ordered Sn₀.₁₂₅Ge₀.₁₂₅Si₀.₇₅ (Pm, monoclinic) / rSCAN / mean atomic volume: 22 Å3/atom
WN₂ (Fd3̄m, cubic), +2.4% biaxial strain in the (001) plane / PET-OMAD-S (machine-learned potential) / mean atomic volume: 26 Å3/atom [observed: unstrained WN2 (R-3m): volume 13.18 Å³/atom (diffraction)]
Rb2Li2SSe (P4mm) / DFT (r2SCAN) / mean atomic volume: 25 Å3/atom
P-Ti₃AlC / r²SCAN-L / mean atomic volume: 14 Å3/atom
K₃Ag₃P₂ (R3̄m, rhombohedral) / SevenNet-0 (machine-learned potential) / mean atomic volume: 28 Å3/atom
CsCa₂InCl₆ (R3, rhombohedral) / MACE-MPA-0 (machine-learned potential) / mean atomic volume: 32 Å3/atom
ε-FeSi-type NiSi, +1.2% uniaxial strain along [001] / DFT (PBEsol) / mean atomic volume: 11 Å3/atom [observed: unstrained NiSi (Pnma): volume 12.10 Å³/atom (diffraction)]
Rh₃Pt₃Au₂Zn₄ (I4/mmm, tetragonal), -1.6% uniaxial strain along [001] / DFT (PBEsol) / mean atomic volume: 14 Å3/atom
SrGeN2 (I-42d) / mBEEF / mean atomic volume: 14 Å3/atom
Zr3Ir2AgAl3 (P-62m) / PET-MAD-S 1.6 (machine-learned potential) / mean atomic volume: 18 Å3/atom
YRu₂Ga₃ (P6/mmm, hexagonal) / DFT-LDA / mean atomic volume: 16 Å3/atom
CdO (P6₃/mmc, hexagonal) / DFT (PBEsol) / mean atomic volume: 15 Å3/atom [observed: CdO (Fm-3m): volume 12.94 Å³/atom (diffraction)]
GaAl₂N₃ (P3̄m1, trigonal) / DFT-LDA / mean atomic volume: 8 Å3/atom
Co₄Al₄SiGe₃ (I4mm, tetragonal) / SevenNet-l3i5 (machine-learned potential) / mean atomic volume: 14 Å3/atom
HfZrSe₂Te₂ (P3̄m1, trigonal), +1% biaxial strain in the (0001) plane / HSE06+D3(BJ) / mean atomic volume: 26 Å3/atom
WPt2Ni (P4/mmm) / DFT (r2SCAN) / mean atomic volume: 14 Å3/atom
GeTe (Cmcm, orthorhombic) / r²SCAN+rVV10 / mean atomic volume: 31 Å3/atom [observed: GeTe (Fm-3m): volume 27.27 Å³/atom (diffraction)]
stannite-type Cu₂CdSiTe₄, +2% biaxial strain in the (110) plane / SevenNet-l3i5+D3(BJ) (machine-learned potential) / mean atomic volume: 28 Å3/atom
CuAgIn₂Se₂Te₂ (P1, triclinic) / DFT (PBEsol) / mean atomic volume: 28 Å3/atom
Ba₂SrMg₂As₄ (C2/m, monoclinic) / DFT (r2SCAN) / mean atomic volume: 29 Å3/atom
MgZnSi₂As₄ (I4̄, tetragonal) / rev-vdW-DF2 / mean atomic volume: 23 Å3/atom
Cd₃ZnSeTe₃ (R3m, rhombohedral) / DFT (PBEsol) / mean atomic volume: 31 Å3/atom
ordered Si₀.₁₂₅Ge₀.₈₇₅ (P4̄m2, tetragonal), at 2 GPa / DFT-LDA / mean atomic volume: 21 Å3/atom
Pb₃SnSe₂S₂ (C2/m, monoclinic) / PET-OMat-S (machine-learned potential) / mean atomic volume: 28 Å3/atom
InGa₂N₂As (P3m1, trigonal), at 15 GPa / r²SCAN+D4 / mean atomic volume: 15 Å3/atom
LiInTe₂ (P3̄m1, trigonal), +0.75% uniaxial strain along [11-20] / DFT (r2SCAN) / mean atomic volume: 27 Å3/atom
ordered GaP₀.₅Sb₀.₅ (R3m, rhombohedral), -2.4% biaxial strain in the (0001) plane / r²SCAN+rVV10 / mean atomic volume: 23 Å3/atom
Sr3V2O8 (R-3m) / revPBE0 / mean atomic volume: 14 Å3/atom [observed: volume 14.10 Å³/atom (diffraction)]
NaVNiAs₂ (I4̄m2, tetragonal) / MACE-MPA-0 (machine-learned potential) / mean atomic volume: 19 Å3/atom
Ge3S4Se2 (P3m1) / r²SCAN+D3(BJ) / mean atomic volume: 21 Å3/atom
Ba₃SrAg₄Se₆ (Cm, monoclinic), -1.5% biaxial strain in the (100) plane / DFT (r2SCAN) / mean atomic volume: 27 Å3/atom
Fe₆PbSi (P4/mmm, tetragonal) / SOGGA11 / mean atomic volume: 13 Å3/atom